Formula & Symmetry & Case & Method & Result & measured \\
\hline
AlBe$_{2}$LiO$_{4}$ & P3m1 & - & DFT-r2SCAN & crystal density 3.22 g/cm^3; energy above the convex hull of competing phases 41 meV atom⁻¹; atomisation energy per atom 5.95 eV/atom & - \\
Pt2Rh3O7 & P3 & - & DFT-r2SCAN & shear modulus μ 82 GPa; tensile modulus 218 GPa & - \\
NbNi3P3 & Amm2 & - & PET-MAD, harmonic, on a structure that the potential relaxed and DFT didn't & minimum optical mode frequency at Γ from a machine-learning force field (MLFF, imaginary modes negative) 24 cm-1; MLIP highest zone-center phonon frequency without the non-analytical correction 425 cm-1; lowest vibrational wavenumber among modes that double the unit cell (machine-learned force field, negative when imaginary) 11 cm-1; frequency of the most unstable phonon mode with a machine-learned interatomic potential (negative, or 0 if all modes are stable) 0 cm-1; phonon ω$_{max}$ (MLIP) 452 cm-1; average phonon frequency from a machine-learning interatomic potential 235 cm-1 & - \\
Pt$_{3}$OsSc$_{3}$PaSb$_{4}$ & R3m & (11$\bar{2}$0) surface plane & DFT-r2SCAN & E$_{surf}$ 1.52 J/m² & - \\
In$_{2}$Hf$_{2}$Se$_{12}$P$_{2}$ & P$\bar{1}$ & - & DFT-r2SCAN & crystal density 5.40 g/cm^3; energy above the convex hull of competing phases 42 meV atom⁻¹; atomisation energy per atom 3.76 eV/atom & - \\
NaLaTc2O6 & Pmc21 & - & DFT-HSE06 & net magnetic moment μ 0.00 μB/atom & - \\
InPdF$_{5}$ & P2$_{1}$ & - & DFT-r2SCAN & largest atomic magnetic moment 1.39 Bohr magnetons; spontaneous magnetization 0.00 T; ferromagnetic stabilization energy relative to the lowest competing magnetic order -44 meV per magnetic atom & - \\
MgB$_{12}$H$_{9}$ & P$\bar{3}$m1 & - & DFT-r2SCAN & volume 10.6 Å³ per atom & - \\
Ti2CrSn4 & Cmce & - & DFT-r2SCAN & crystal density 7.00 g/cm^3; energy above the convex hull of competing phases 64 meV atom⁻¹; atomisation energy per atom 3.85 eV/atom; density of states at the Fermi level 0.40 per eV per atom & - \\
NiFe$_{3}$Y$_{6}$ & Amm2 & (010) surface plane & DFT-r2SCAN & E$_{surf}$ 1.19 J/m² & - \\
CaPtO3 & Pnma & no spin & r²SCAN+rVV10 & calculated direct band gap 1.05 eV & - \\
ScMgNaTe$_{3}$ & R3m & - & r²SCAN+rVV10 & net magnetic moment μ 0.00 μB/atom & - \\
FeGe2 & I4/mcm & - & OFR2 & net magnetic moment μ 0.00 μB/atom & - \\
Li2NiMn3O8 & P4332 & - & derived from a Pourbaix diagram (r²SCAN+U, with tabulated energies of ions and oxides) & maximum Pourbaix decomposition energy per Mn atom at pH 14 from 0.6 to 1.5 V 0.53 eV & - \\
CrCuO$_{2}$ & R$\bar{3}$m & - & r²SCAN+U+rVV10 & formation energy per atom -1.76 eV/atom & formation enthalpy = -670.8 kJ/mol (delafossite 3R, powder, 298 K, third-law analysis of literature emf data with measured heat capacity) \\
Ir$_{5}$Sc$_{2}$Si$_{2}$B & P4/mbm & - & DFT-r2SCAN & net magnetic moment μ 0.00 μB/atom & - \\
GaMn$_{4}$Ti$_{5}$ & P4/mmm & double counting: fixed, bands: pbesol, kelvin: 600 & PBEsol+DMFT at 600 K with a fixed double counting, paramagnetic & DMFT bandgap E$_{g}$ in the PM phase 0.0 eV; effective mass enhancement from dynamical mean-field theory 1.34; Sommerfeld coefficient γ per formula unit from DMFT 23.2 mJ/(mol K²); maximum persistent local moment μ$_{loc}$ (one Cartesian component, paramagnetic DMFT) 0.46 Bohr magnetons; largest unscreened (instantaneous) local moment along one axis within DMFT 1.95 Bohr magnetons & - \\
Ba$_{5}$GeN$_{2}$ & Pnma & - & DFT-r2SCAN & volume 30.8 Å³ per atom & - \\
PdOsLu & P1 & - & DFT-r2SCAN & formation energy per atom -0.62 eV/atom & - \\
VFe$_{3}$O$_{6}$ & Pna2$_{1}$ & - & DFT-r2SCAN & largest atomic magnetic moment 3.68 Bohr magnetons; spontaneous magnetization 0.33 T; ferromagnetic stabilization energy relative to the lowest competing magnetic order -245 meV per magnetic atom & - \\
Ca2PdWO6 & P21/c & - & DFT-r2SCAN & formation energy per atom -2.41 eV/atom & - \\
Ba3Fe3CrW3O18 & P3 & - & r²SCAN+U & calculated direct band gap 1.98 eV & - \\
Ti$_{4}$Mn$_{7}$O$_{18}$ & P3 & - & r²SCAN+U & crystal density 4.54 g/cm^3; energy above the convex hull of competing phases 110 meV atom⁻¹ & - \\
ordered LaMn$_{2}$Ge$_{0.5}$Si$_{0.5}$C & Amm2 & (211) surface plane & DFT-r2SCAN & E$_{surf}$ 1.22 J/m² & - \\
Fe$_{6}$CSb$_{2}$ & P$\bar{3}$m1 & - & DFT-r2SCAN & crystal density 8.30 g/cm^3; energy above the convex hull of competing phases 198 meV atom⁻¹; atomisation energy per atom 4.32 eV/atom; density of states at the Fermi level 0.57 per eV per atom & - \\
CoSc2VN4 & C2/m & - & DFT-r2SCAN & largest atomic magnetic moment 1.80 Bohr magnetons; spontaneous magnetization 0.00 T; absolute spin polarisation at the Fermi level 0.00 %; ferromagnetic stabilization energy relative to the lowest competing magnetic order -45 meV per magnetic atom & - \\
VTaLaBaO$_{6}$ & P1 & - & DFT-r2SCAN & largest atomic magnetic moment 2.00 Bohr magnetons; spontaneous magnetization 0.00 T; ferromagnetic stabilization energy relative to the lowest competing magnetic order -40 meV per magnetic atom & - \\
Mn2B5 & C2/m & (11-1) surface, no spin & DFT-PBEsol & E$_{surf}$ 2.94 J/m² & - \\
InSi & Cccm & - & DFT-r2SCAN & net magnetic moment μ 0.00 μB/atom & - \\
Rb3LiMn2ScF11 & Fmmm & - & r²SCAN+U & volume 14.3 Å³ per atom & - \\
Ni$_{5}$La$_{12}$Ca$_{3}$N$_{15}$ & P2 & (30$\bar{1}$) surface plane & DFT-r2SCAN & workfunction 2.32 eV & - \\
ordered Cs$_{2}$Te$_{0.25}$Se$_{0.75}$ & I4/mmm & - & DFT-r2SCAN & bulk elastic modulus 13 GPa & - \\